Computed values

* Cd4SeSTe2 [Pm, #6], -2.4% equibiaxial strain in (001): r2SCAN computed E<sub>g</sub>^dir 0.503 eV
* PbHgSe2, sheet, -1.5% biaxial strain in its plane: WC computed E<sub>g</sub>^dir 0.442 eV
* AlSc<sub>3</sub>O<sub>6</sub> [R3, no. 146], using the In<sub>3</sub>AlO<sub>6</sub> cell parameters: HSE06 computed E<sub>g</sub>^dir 6.002 eV
* Al<sub>4</sub>P<sub>2</sub>AsSb [Cm, no. 8], uniaxially strained by +3% along [010]: PBE0@PBE computed E<sub>g</sub>^dir 2.286 eV
* Ga<sub>3</sub>PAs<sub>2</sub> [P6<sub>3</sub>mc, no. 186], biaxial ε<sub>∥</sub> = +1.6%, (10-10) plane: HSE06@PBE computed E<sub>g</sub>^dir 1.310 eV
* tetragonal perovskite TiPbO<sub>3</sub>: GW (G₀W₀@PBE) computed E<sub>g</sub>^dir 3.793 eV
* Zr<sub>3</sub>TiO<sub>8</sub> [I4/mmm, no. 139]: r2SCAN computed E<sub>g</sub>^dir 2.075 eV
* ScInN2 [P4/mmm]: GW (G₀W₀@PBE) computed E<sub>g</sub>^dir 1.762 eV
* Ti2SiGeN4O2 [P1], +1% biaxial strain in the (001) plane: PBE computed E<sub>g</sub>^dir 2.535 eV
* BiSb<sub>3</sub>Se<sub>3</sub>Te<sub>3</sub> [Cm, no. 8]: PBE+D3(BJ) (remark: doubtful: the gap is so narrow that the bands may be crossed or inverted) computed E<sub>g</sub>^dir 0.100 eV
* ZnSnO<sub>2</sub> [P4mm, no. 99], at 2 GPa: HSE06@PBE computed E<sub>g</sub>^dir 2.170 eV
* Hg<sub>2</sub>Pb<sub>2</sub>Se<sub>3</sub>Te [Pm, no. 6]: PBE computed E<sub>g</sub>^dir 0.775 eV
* Pb<sub>4</sub>SSe<sub>2</sub>Te [P3m1, no. 156]: HSE03 computed E<sub>g</sub>^dir 1.292 eV
* ZrHf<sub>3</sub>S<sub>8</sub> [Pmm2, no. 25]: HSE06@PBE computed E<sub>g</sub>^dir 1.824 eV
* AgCu7O4 [P2/m]: PBE computed E<sub>g</sub>^dir 0.586 eV
* 2H-AlN, applied [1-100]–[0001] shear of +3.38%: GW (G₀W₀@PBE) computed E<sub>g</sub>^dir 5.592 eV [observed: unstrained AlN (wurtzite, P63mc): band gap = 6.2 eV (298 K)]
* ZrHfO<sub>4</sub> [Cmmm, no. 65], uniaxially strained by +2% along [100]: GLLB-SC computed E<sub>g</sub>^dir 6.554 eV
* Ca4BiNbS8 [C2/m]: HSE06 computed E<sub>g</sub>^dir 0.878 eV
* BC<sub>2</sub>N [P222<sub>1</sub>, no. 17], -2.4% biaxial strain in (010), no Poisson relaxation: PBE0 computed E<sub>g</sub>^dir 4.149 eV
* rocksalt GeSe: RPBE (remark: doubtful: the k-points may have missed a band edge, or a crossing of bands) computed E<sub>g</sub>^dir 0.383 eV [observed: GeSe (orthorhombic layered, Pnma): smallest direct gap = 1.21 eV (300 K, photoreflectance)]
* rhombohedral GeTe, at 4.5 GPa: SCAN (remark: doubtful: the gap is so narrow that the bands may be crossed or inverted) computed E<sub>g</sub>^dir 0.203 eV
* MgSiN<sub>2</sub> [P-6m2, no. 187]: r2SCAN+D3(BJ) computed E<sub>g</sub>^dir 1.309 eV [observed: MgSiN2 (Pna21): smallest direct gap = 6.35 eV (film, optical transmittance)]
* Zn2GaAl3O8 [Cm], -3% uniaxial strain along [001], other dimensions held: HSE06@PBE computed E<sub>g</sub>^dir 4.176 eV
* Sn2Ge3S2Te3 [Cm], -2.4% uniaxial strain along [010], other dimensions held: PBE0@PBE computed E<sub>g</sub>^dir 1.332 eV
* GeS, sheet: GLLB-SC computed E<sub>g</sub>^dir 3.245 eV
* Li<sub>2</sub>PNbS<sub>6</sub> [R3, no. 146], uniaxially strained by +1% along [1-100]: PBE0@PBE computed E<sub>g</sub>^dir 2.352 eV
* AlGa<sub>2</sub>InP<sub>4</sub> [Amm2, no. 38], biaxial ε<sub>∥</sub> = -2%, (100) plane: PBEsol computed E<sub>g</sub>^dir 1.127 eV
* Ga<sub>3</sub>B<sub>3</sub>N<sub>5</sub>P [P3m1, no. 156]: LDA computed E<sub>g</sub>^dir 0.327 eV
* KLaTi2O6 [I-42m]: PBE computed E<sub>g</sub>^dir 1.942 eV
* Cd<sub>2</sub>PbSe<sub>3</sub> [P-3m1, no. 164]: HSE06 computed E<sub>g</sub>^dir 1.513 eV
* GaCuCl<sub>4</sub> [Cmmm, no. 65], at 6 GPa: LDA+U computed E<sub>g</sub>^dir 1.166 eV
* InSc<sub>3</sub>N<sub>4</sub> [P4/mmm, no. 123]: GW (G₀W₀@PBE) computed E<sub>g</sub>^dir 1.220 eV